Computed values

crystal; symmetry; system; theory; remark; result; experiment
SrCu4P3; No. 123; -; r2SCAN meta-GGA; -; compression modulus 105 GPa; -
Ca5Sn3O; No. 140; -; HSE06 hybrid DFT; -; average volume per atom 28 Å³ per atom; -
NiTeO4; No. 14; start: r²SCAN; spin-polarised G0W0@r2SCAN; -; r²SCAN-based G₀W₀ offset of the lowest unoccupied d level above the conduction band edge 1.65 eV; -
Hf2CuGe2; No. 12; -; r2SCAN meta-GGA; -; "ρ_calc 11.25 g/cc; ΔE vs. competing phases 21 meV per atom; cohesive energy Ec 5.46 eV atom⁻¹; D(EF) 0.37 per eV per atom"; -
ilmenite CdSnO3; No. 148; -; G0W0@r2SCAN, with spin-orbit coupling where it matters, at 300 K; -; hole DOS effective mass (G0W0) 12.71 m_e; -
SrMg3GeN4; Cm; -; r2SCANh; -; net magnetization 0.0 Bohr magnetons per atom; -
SmRuC2; No. 63; -; r2SCAN meta-GGA; "4f moments left out; the magnetic order is undecided"; net magnetization 0.0 Bohr magnetons per atom; -
KCd2Bi2; P4/nmm; -; r2SCAN+rVV10; -; calculated energy band gap 0.0 eV; -
AuScSeS; No. 156; -; r2SCAN meta-GGA; -; electronic part of the relative permittivity at the r²SCAN level 10.58; -
Ho3O2Se; No. 164; spin-orbit: if heavy; linear response in r2SCAN; -; EPC constant λ 0.83; -
alpha-Zn2V2O7; No. 15; -; r2SCAN, quasi-harmonic to first order; -; αc (300 K, r²SCAN) 1.7 ×10⁻⁶ K⁻¹; -
Rb2S; No. 62; -; r2SCAN+rVV10; -; E_form -1.2 eV atom⁻¹; Rb2S (Fm-3m): formation enthalpy = -361 kJ/mol (298 K)
Zn3Mo2O9(010) surface; No. 11; -; r2SCAN meta-GGA; -; E_surf 0.5 J m-2; -
L10 MnPd; No. 123; -; r2SCAN meta-GGA; -; "shear modulus μ 74 GPa; tensile modulus 188 GPa"; -
Ca3(AsO4)2; No. 14; -; r2SCAN+rVV10; -; net magnetization 0.0 Bohr magnetons per atom; -
Sc3MgC4; No. 71; -; r2SCAN meta-GGA; -; average volume per atom 12 Å³ per atom; -
CsLaZnTe3(130) surface; No. 63; -; r2SCAN meta-GGA; -; E_surf 0.2 J m-2; -
KScGe2O6; No. 15; -; HSE06 hybrid DFT; -; κph at room temperature along the most thermally conductive direction, from the BTE at the HSE06 level 5.97 W m⁻¹ K⁻¹; -
Mn(SeO3)2; No. 14; -; r2SCAN+U; -; "maximum local magnetic moment 2.62 μB; magnetisation μ0M 0.28 T; E(lowest non-FM order) − E(FM) 3 meV per magnetic atom"; -
Zn4OS3; P-43m; -; HSE06 hybrid DFT; -; "calculated minimum direct band gap 2.24 eV; ρ_calc 4.39 g/cc; ΔE vs. competing phases 82 meV per atom"; -
wolframite-type MgWO4; -; gap: HSE06, wavelength: 589, thickness: 500; an independent-particle absorption spectrum (r2SCAN, shifted to HSE06's gap); -; "calculated absorption onset relative to the band gap 0.08 eV; refractive index n (λ = 589 nm) 2.14; Δn(589 nm) 0.109"; refractive index = 2.016 (at 1064 nm, middle principal value, prisms)
Zr3WN6; No. 199; -; r2SCAN meta-GGA; -; E_form -1.4 eV atom⁻¹; -
Ba3(BO3)P; No. 194; -; the Bethe-Salpeter equation for an X-ray absorption spectrum (on r2SCAN's bands); -; BSE-calculated cross-section σ at the first peak of the phosphorus K-edge NEXAFS spectrum 0.26 Mb; -
Cu2Sb; No. 129; -; DFT (PBEsol); -; E_form 0.0 eV atom⁻¹; formation enthalpy = -12.6 kJ/mol (298 K)